## ZnTi (space group P-6m2)
GGA-PBEsol results
(ρλ)_c: 29.87 10⁻¹⁶ Ω m²

## Sc2S3 (space group P2_1/m)
r²SCAN results
heat of formation: -2.19 eV/atom
experimental value: Sc2S3 (Fddd): formation enthalpy -1171.5 kJ/mol (298 K)

## Zn4Se3Te (space group Cm)
LDA results
calculated bandgap energy: 0.86 eV

## L12 TaCo3 (space group Pm-3m), (111) plane strained biaxially by +0.8%
PBEsol+DMFT results
largest local d moment surviving at long times in the paramagnet: 0.222 μ_B
maximum short-time (τ = 0) d-shell moment: 1.444 μ_B
effective mass enhancement: 1.493

## ZnAl2O4 spinel (space group Fd-3m), (001) plane strained biaxially by -0.5%
GGA-PBEsol results
remark: without LO-TO splitting
highest-frequency Γ mode without LO–TO splitting: 759 cm^-1
experimental value: unstrained ZnAl2O4 (Fd-3m): highest zone-centre phonon 758 cm⁻¹ (single crystal, Raman)

## Ag2HgSnS2Se2 (space group Fmm2), (001) plane strained biaxially by +2.4%
PET-OMAD-S (machine-learned potential) results
wavenumber of the lowest-lying optical phonon at the Brillouin zone centre (negative if imaginary): 24.39 cm^-1

## HfTiN2O (space group I4mm)
r²SCAN+rVV10 results
atomic volume: 15.6 Å^3/atom

## NaCdP (space group F-43m)
LDA results
calculated bandgap energy: 0.15 eV

## SnTaF6 (space group Fm-3m)
r²SCAN results
electronic density of states near the Fermi level (within about 0.2 eV): 1.560 states/eV per atom

## HfPtAl (space group P6_3/mmc)
HSE results
wavenumber of the lowest-lying optical phonon at the Brillouin zone centre (negative if imaginary): -68.88 cm^-1

## Ga6N3PAs2 (space group P31m)
r²SCAN results
electronic density of states near the Fermi level (within about 0.4 eV): 0.087 states/eV per atom

## In4GaP4Sb (space group Imm2)
GFN1-xTB (tight binding) results
atomic volume: 26.8 Å^3/atom

## Cs2MgZnSTe2 (space group Cm)
LDA results
remark: doubtful: it includes the strain energy of another functional's geometry
heat of formation: -1.01 eV/atom

## In2Ga4PAs5 (space group P3m1)
SevenNet-l3i5+D3(BJ) (machine-learned potential) results
atomic volume: 24.3 Å^3/atom

## AlGeS2 (space group R-3m)
r²SCAN results
calculated bandgap energy: 0.00 eV

## LiRbKSb (space group F-43m)
HSE results
atomic volume: 37.4 Å^3/atom

## L12 AuPd3 (space group Pm-3m)
AM05 results
remark: without LO-TO splitting
highest-frequency Γ mode without LO–TO splitting: 211 cm^-1

## CdLaY (space group Cmcm)
r²SCAN results
atomic volume: 30.2 Å^3/atom

## Pb6HfO8 (space group Fm-3m)
r²SCAN results
remark: without LO-TO splitting
highest-frequency Γ mode without LO–TO splitting: 560 cm^-1

## Ga2Al5Sb7 (space group R3m)
r²SCAN results
me*: 0.13 m_e

## GeSi3 (space group P-3m1)
PET-OMAD-S (machine-learned potential) results
wavenumber of the lowest-lying optical phonon at the Brillouin zone centre (negative if imaginary): 59.73 cm^-1

## CeAu2Al (space group Fm-3m), on the lattice of CeAu2In
TASK results
remark: doubtful
average Fermi velocity: 3.737 10⁵ m/s

## KLiSe (space group P4/nmm)
PBE0@PBE results
calculated minimum vertical band gap: 4.338 eV

## TaV2S6 (space group R-3)
rVV10 results
electronic density of states near the Fermi level (within about 0.2 eV): 0.590 states/eV per atom
spin polarization near the Fermi level: 39.48 %
highest spin moment of any atom: 1.025 μ_B

## YBi3O4Se2 (space group Amm2)
r²SCAN results
wavenumber of the lowest-lying optical phonon at the Brillouin zone centre (negative if imaginary): 50.22 cm^-1
average high-frequency dielectric constant: 9.017
isotropically averaged refractive index n(λ → ∞): 3.003

## AgCo2Al3 (space group P4/mmm)
MS-B86bl results
atomic volume: 13.0 Å^3/atom

## MgCdSTe (space group P3m1), [0001] axis strained uniaxially by -0.5%
GGA-PBEsol results
remark: without LO-TO splitting
highest-frequency Γ mode without LO–TO splitting: 345 cm^-1

## tetradymite-type Bi2Se2Te, +3.6% shear deformation between [1-100] and [11-20]
r²SCAN+D3(BJ) results
wavenumber of the lowest-lying optical phonon at the Brillouin zone centre (negative if imaginary): 40.56 cm^-1

## Cd3ZnS3Te (space group P3m1), (0001) plane strained biaxially by +1.5%
r²SCAN results
remark: without LO-TO splitting
highest-frequency Γ mode without LO–TO splitting: 316 cm^-1

## Ti4Co7Ni (space group P2/m), pressure: 10 GPa
r²SCAN results
remark: without LO-TO splitting
highest-frequency Γ mode without LO–TO splitting: 422 cm^-1

## Sr2Ca2Zn2P2BiSb (space group Cm)
r²SCAN results
remark: doubtful
me*: 0.28 m_e

## GaAlSSe2 (space group Cc), -3% biaxial strain in the (001) plane
HSE results
longest center-to-vertex distance in the Al coordination polyhedron: 2.430 Å
strain component in the direction normal to (001): 0.812 %